Volume: calculated and measured

Ca2PbO4 (Pbam): calculated: PBE+D3 14.16 Å³/atom; HSE06 13.75 Å³/atom; PBE 14.26 Å³/atom; PBEsol 13.72 Å³/atom; r2SCAN 13.8 Å³/atom | lab: 13.73 Å³/atom (diffraction)
Cs3Cr2I9 (R-3c): calculated: r2SCAN+U+rVV10 40.12 Å³/atom | lab: 42.49 Å³/atom (diffraction)
C14 FeBe2: calculated: PBEsol 8.294 Å³/atom; PET-OMat-S (machine-learned potential) 8.528 Å³/atom; r2SCAN 8.62 Å³/atom; PBE 8.54 Å³/atom | lab: 8.84 Å³/atom (diffraction)
NaSrAlF6 (Pna21): calculated: r2SCAN 12.54 Å³/atom | lab: 12.72 Å³/atom (diffraction)
C8H30N4O12P4 (P-1): calculated: r2SCAN+rVV10 7.67 Å³/atom | lab: 7.98 Å³/atom (298 K, diffraction)
SmNi3Ge3 (I4/mmm): calculated: r2SCAN 15.09 Å³/atom | lab: 14.84 Å³/atom (diffraction)
Na2ZnSn2S6 (Fdd2): calculated: PBE 26.63 Å³/atom; r2SCAN+D4 25.41 Å³/atom; PBEsol 25.07 Å³/atom; PBE0 26.08 Å³/atom; HSE06 26.15 Å³/atom | lab: 25.28 Å³/atom (293 K, diffraction)
Ba2YInSe5 (Cmc21): calculated: PBE 30.77 Å³/atom; LDA 27.85 Å³/atom; PBEsol 28.87 Å³/atom; HSE06 30.36 Å³/atom; r2SCAN 30.42 Å³/atom | lab: 29.37 Å³/atom (153 K, diffraction)
C14H22CuN4 (P-1): calculated: r2SCAN+D3(BJ)-ATM 8.2 Å³/atom; rVV10 8.174 Å³/atom; r2SCAN+D3(BJ) 8.096 Å³/atom | lab: 8.91 Å³/atom (173 K, diffraction)
C4H14N2O10Te2V2 (P21/c): calculated: r2SCAN+U+rVV10 9.59 Å³/atom | lab: 9.90 Å³/atom (100 K, diffraction)
C4H6O4 (P21/c): calculated: HSE06+D3(BJ) 9.686 Å³/atom; r2SCAN+rVV10 8.05 Å³/atom; vdW-DF2 9.475 Å³/atom; rVV10 9.103 Å³/atom; r2SCAN+D3(BJ) 9.121 Å³/atom | lab: 8.63 Å³/atom (140 K, diffraction)
Na2BaFeV2O8 (P-3m1): calculated: PBEsol 13.23 Å³/atom; r2SCAN+U 13.71 Å³/atom; r2SCAN 13.44 Å³/atom; MACE-MPA-0 (machine-learned potential) 14.52 Å³/atom | lab: 13.65 Å³/atom (293 K, diffraction)
C5H10F6N2O4S2 (P21/c): calculated: rVV10 10.72 Å³/atom; SevenNet-0+D3(BJ) (machine-learned potential) 10.43 Å³/atom | lab: 11.18 Å³/atom (133 K, diffraction)
D019 Ti3Ga (P63/mmc): calculated: LDA 15.2 Å³/atom; PBE 16.36 Å³/atom; PBEsol 15.72 Å³/atom; r2SCAN 16.16 Å³/atom; HSE06 16.12 Å³/atom | lab: 16.54 Å³/atom (diffraction)
CuCr2O7·2H2O (P21/c): calculated: r2SCAN+U+rVV10 10.62 Å³/atom; r2SCAN+rVV10 10.54 Å³/atom | lab: 11.31 Å³/atom (diffraction)
LiPrW2O8 (P-1): calculated: HSE06 13.24 Å³/atom; r2SCAN 13.17 Å³/atom | lab: 12.93 Å³/atom (diffraction)